{"formula": "Ba3Si2", "sg": "P4_32_12", "xc": "PBE+D3(BJ)", "volume per atom [A^3/atom]": 32.8}
{"formula": "NbWMo2S8", "sg": "P3m1", "case": "uniaxial strain ∥ [1-100]: +1.5%", "xc": "GFN1-xTB (tight binding)", "volume per atom [A^3/atom]": 17.3}
{"formula": "ordered Cd0.5Zn0.5S0.5Se0.5", "sg": "P3m1", "xc": "r²SCAN", "volume per atom [A^3/atom]": 23.9}
{"formula": "CdSnSb2", "sg": "R3m", "case": "ε_biax = -3% in the (0001) plane", "xc": "SevenNet-l3i5 (machine-learned potential)", "volume per atom [A^3/atom]": 35.4}
{"formula": "TaWCN", "sg": "Pmn2_1", "xc": "LDA", "volume per atom [A^3/atom]": 10.3}
{"formula": "HfZr2VO8", "sg": "C222", "xc": "GGA-PBEsol", "volume per atom [A^3/atom]": 13.2}
{"formula": "In2O3", "sg": "Pbcn", "xc": "GGA-PBEsol", "volume per atom [A^3/atom]": 12.3, "experiment": "In2O3 (R-3c): volume = 12.61 Å³/atom (diffraction)"}
{"formula": "CuAu-ordered In0.5Ga0.5P", "xc": "PET-OMAD-S (machine-learned potential)", "volume per atom [A^3/atom]": 22.7}
{"formula": "Al2PAs", "sg": "R3m", "xc": "RPBE", "volume per atom [A^3/atom]": 22.7}
{"formula": "SnSSe", "sg": "P3m1", "case": "-2.4% biaxial strain in the (0001) plane", "xc": "rev-vdW-DF2", "volume per atom [A^3/atom]": 24.0}
{"formula": "InGa3O6", "sg": "Cm", "case": "at 3 GPa", "xc": "PET-OMAD-S (machine-learned potential)", "volume per atom [A^3/atom]": 10.8}
{"formula": "LaAgSb2", "sg": "P4/nmm", "xc": "GGA-PBEsol", "volume per atom [A^3/atom]": 25.5}
{"formula": "SbB3N4", "sg": "Pmm2", "xc": "GFN1-xTB (tight binding)", "volume per atom [A^3/atom]": 13.4}
{"formula": "NaCl-type TbAs", "case": "uniaxial strain ∥ [110]: +1%", "xc": "r²SCAN", "volume per atom [A^3/atom]": 25.1, "experiment": "unstrained TbAs (Fm-3m): volume = 24.73 Å³/atom (diffraction)"}
{"formula": "magnesite (MgCO3)", "sg": "R-3c", "case": "+2.4% uniaxial strain along [11-20]", "xc": "PBE+D3", "volume per atom [A^3/atom]": 9.8, "experiment": "unstrained MgCO3 (R-3c): volume = 9.31 Å³/atom (297 K, diffraction)"}
{"formula": "PtNi3", "sg": "Pmmm", "xc": "MEAM (force field)", "volume per atom [A^3/atom]": 12.0}